TASK run on Cd6SeTe5 (Pmm2) finished: theoretical energy band gap = 1.77 eV
PET-OMat-S (machine-learned potential) run on Pt5Cd (P4/mmm) finished: lowest zone-center optical phonon frequency (negative if imaginary) = 45.39 cm⁻¹
r²SCAN+D3(BJ) run on Al3SbAs2 (#119) finished: ΔH_f = -0.45 eV/atom
DFT-r2SCAN run on TiZnAl (#187) finished: mean atomic volume = 15.3 Å³/atom
DFT-PBEsol run on GaAl2N3 (#44), biaxially strained by -1% in the (001) plane finished: theoretical direct gap E_g,dir = 3.238 eV [observed: GaAl2N3 (alloy, P63mc): band gap = 4.87 eV (film, optical transmittance and reflectance)]
DD-r²SCANH run on ordered AlP0.25As0.75 (#160), biaxially strained by +1% in the (0001) plane finished: theoretical direct gap E_g,dir = 2.963 eV
DFT-r2SCAN run on ZrVNb2N4 (#25) finished: DOS within ~0.2 eV of E_F = 0.450 states/eV per atom
v2-sregTM run on CGeSi8 (#160) finished: DOS within ~0.2 eV of E_F = 0.060 states/eV per atom